{"formula": "Ti2Fe3Si", "sg": "P63/mmc", "xc": "DFT-r2SCAN", "cell volume per atom [A^3/atom]": 13}
{"formula": "SrCa3O4", "sg": "Pm-3m", "xc": "DFT-r2SCAN", "enthalpy of formation [eV per atom]": -3.1}
{"formula": "ordered ZnTe0.2S0.8", "sg": "I-4m2", "xc": "DFT-r2SCAN", "shear modulus of elasticity [GPa]": 33, "Young's modulus of elasticity [GPa]": 85}
{"formula": "Al2 N2 O3 Si1 Sr1", "sg": "P2_12_12_1", "xc": "diffusion Monte Carlo on cohesion (with LDA's fixed nodes, against r²SCAN)", "cohesive energy correction ΔE_coh from diffusion quantum Monte Carlo [eV per atom]": 0.00}
{"formula": "Au7ZnAl2", "sg": "I4/mmm", "xc": "DFT-r2SCAN", "calculated band gap [eV]": 0.0}
{"formula": "chalcopyrite cadmium germanium phosphide", "xc": "DFT-r2SCAN", "shear modulus of elasticity [GPa]": 39, "Young's modulus of elasticity [GPa]": 99}
{"formula": "Au3InBi2", "sg": "Cmcm", "xc": "DFT-r2SCAN", "B0 [GPa]": 82}
{"formula": "B2 V3(110) slab", "sg": "P4/mbm", "xc": "DFT-r2SCAN", "surface energy σ [J m⁻²]": 4.1}
{"formula": "TaNiPt2", "sg": "Pmmn", "xc": "DFT-r2SCAN", "B0 [GPa]": 271}
{"formula": "Br1 Ca2 H3", "sg": "P-3m1", "xc": "DFT-r2SCAN", "enthalpy of formation [eV per atom]": -1.1}
{"formula": "Ba1 Cs1 P1 S4", "sg": "Pnma", "xc": "DFT-HSE06", "calculated band gap [eV]": 3.5}
{"formula": "RhGe", "sg": "Pnma", "expt.": "formation enthalpy -113.8 kJ/mol (direct synthesis calorimetry)", "xc": "DFT-PBEsol", "enthalpy of formation [eV per atom]": -0.6}
{"formula": "Cu1 Mn2 O6", "sg": "Pnnm", "case": "double counting: following, bands: r2scan, kelvin: 600", "xc": "r²SCAN+DMFT at 600 K, paramagnetic", "PM-phase electronic gap within DMFT [eV]": 0.0, "max. long-lived local moment mz (DMFT, PM phase) [μ_B]": 2.50, "largest DMFT instantaneous local moment m_inst along the spin quantisation axis [μ_B]": 2.87}
{"formula": "TlSe-type thallium indium ditelluride", "xc": "r²SCAN+rVV10", "magnetization M [μB per atom]": 0.0}
{"formula": "Cd1 Hg2 S3", "sg": "Cmc2_1", "xc": "r²SCAN+rVV10", "shear modulus of elasticity [GPa]": 14, "Young's modulus of elasticity [GPa]": 39}
{"formula": "N6 W1 Zr3", "sg": "Ia-3", "xc": "G0W0 from r²SCAN", "calculated difference between the direct and fundamental G0W0 band gaps without excitonic effects [eV]": 0.00}